Mn$_2$Rb$_3$Cl$_7$ in I4/mmm
functional: DFT (PBE)
a: 5.097 Å
c: 26.36 Å
measured: a = 5.089, c = 26.146 Å (diffraction)

Sb2Te3 in R-3m
functional: PBE+D3(BJ)
a: 4.272 Å
c: 29.87 Å
measured: a = 4.25, c = 30.48 Å (hexagonal)

TiSnS3Se in P3m1, Br substituting for Se, 1 in 4
functional: PBE+D3(BJ)
a: 3.564 Å
c: 11.73 Å
avg. dopant–NN distance (3 neighbors): 2.685 Å
ΔV/V (per-atom volumes): 0.678 %

AlGa$_5$As$_3$Sb$_3$ in R3
functional: DFT (PBEsol)
a: 7.203 Å
c: 20.60 Å

MnP-type PtSi
functional: DFT (PBE)
a: 5.649 Å
b-axis length: 3.626 Å
c: 5.989 Å
theoretical density: 12.09 g/cm3
average nearest-neighbor distance: 2.436 Å
shortest nearest-neighbor distance: 2.436 Å
measured: a = 5.595, b = 3.603, c = 5.932 Å (diffraction, on the paper's own axes), density = 12.394 g/cm³ (MnP type, X-ray density)

HfTiSi2 in R-3m
functional: DFT (PBEsol)
a: 3.786 Å
c: 16.58 Å

Cu$_2$LaSi$_2$ in I4/mmm
functional: DFT (PBE)
a: 4.164 Å
c: 9.934 Å
measured: a = 4.152, c = 9.932 Å (ThCr2Si2 type, powder, 300 K, X-ray diffraction)

TiSrO$_3$ in Amm2
functional: DFT (PBE)
a: 3.930 Å
b-axis length: 5.592 Å
c: 5.612 Å

Nb$_2$TaCN$_2$ in P3m1, Bi replacing Nb (Bi$_{\mathrm{Nb}}$) (next to 6 N), 12.5% Bi doping
functional: DFT (PBE)
a: 3.029 Å
c: 8.719 Å
avg. dopant–NN distance (6 neighbors): 2.457 Å
ΔV/V (per-atom volumes): 3.760 %

CeRuPO in P4/nmm
functional: DFT (PBEsol)
a: 3.971 Å
c: 7.861 Å
theoretical density: 7.720 g/cm3
average nearest-neighbor distance: 2.313 Å
shortest nearest-neighbor distance: 2.307 Å
measured: a = 4.027 Å (tetragonal ZrCuSiAs type, powder XRD)

Ga$_6$P$_5$As in Pm
functional: DFT (PBE)
a: 6.792 Å
b-axis length: 3.921 Å
c: 9.595 Å

BiSbSeTe2, sheet
functional: r2SCAN meta-GGA
a: 4.264 Å
b-axis length: 22.19 Å
average nearest-neighbor distance: 2.965 Å
height difference Δz between the highest and lowest atoms: 7.386 Å
avg. distance from Sb to its 3 NNs: 2.921 Å

WSSe in P3m1
functional: PBE+D3(BJ)
a: 3.216 Å
c: 24.91 Å

Ta$_2$TiMgO$_8$ in P2, Nb replacing Ta (Nb$_{\mathrm{Ta}}$) (6-fold site), sublattice concentration 1/4
functional: DFT (PBEsol)
a: 4.651 Å
b-axis length: 5.632 Å
c: 5.003 Å
avg. dopant–NN distance (6 neighbors): 1.992 Å
ΔV/V (per-atom volumes): -0.055 %

MoTaS$_2$Se$_2$ in P-6m2, Nb replacing Ta (Nb$_{\mathrm{Ta}}$), sublattice concentration 1/4
functional: r2SCAN+D3(BJ)
a: 3.316 Å
c: 12.56 Å
avg. dopant–NN distance (6 neighbors): 2.468 Å
ΔV/V (per-atom volumes): 0.021 %

Si4Ge3C in P-43m, B substituting for Ge, 1 in 12
functional: DFT (PBEsol)
a: 5.188 Å
avg. dopant–NN distance (4 neighbors): 2.031 Å
ΔV/V (per-atom volumes): -3.451 %

W2Mo2S3Se5 in P3m1, Sb substituting for Mo (next to 6 Se), 1 in 6
functional: PBE+D3(BJ)
a: 3.261 Å
c: 25.07 Å
avg. dopant–NN distance (6 neighbors): 2.715 Å
ΔV/V (per-atom volumes): 2.092 %

In$_2$Pt$_{10}$AsP in Pmmm
functional: DFT-LDA
a: 3.960 Å
b-axis length: 6.986 Å
c: 7.919 Å

GaInS$_3$ in R3c, Pb replacing In (Pb$_{\mathrm{In}}$), sublattice concentration 1/6
functional: DFT (PBE)
a: 6.483 Å
c: 17.39 Å
avg. dopant–NN distance (6 neighbors): 2.800 Å
ΔV/V (per-atom volumes): 1.767 %

hexagonal close-packed Tl
functional: DFT (PBE)
a: 3.618 Å
c: 5.559 Å
theoretical density: 10.77 g/cm3
average nearest-neighbor distance: 3.477 Å
shortest nearest-neighbor distance: 3.477 Å
measured: a = 3.457, c = 5.525 Å (hcp, 291 K), density = 11.8 g/cm³ (hexagonal, single crystal, 300 K)

NaCaLaI6 in P312
functional: DFT (PBE)
a: 7.941 Å
c: 7.171 Å
theoretical density: 4.085 g/cm3
average nearest-neighbor distance: 3.189 Å
shortest nearest-neighbor distance: 3.183 Å

VMoB4 in Pmmm
functional: DFT (PBEsol)
a: 3.024 Å
b-axis length: 3.094 Å
c: 5.239 Å

FeLi$_2$Cl$_4$ in Cmmm
functional: DFT (PBEsol)
a: 7.225 Å
b-axis length: 10.18 Å
c: 3.507 Å

TaLaMg$_2$O$_6$ in R-3
functional: DFT (PBEsol)
a: 5.567 Å
c: 14.28 Å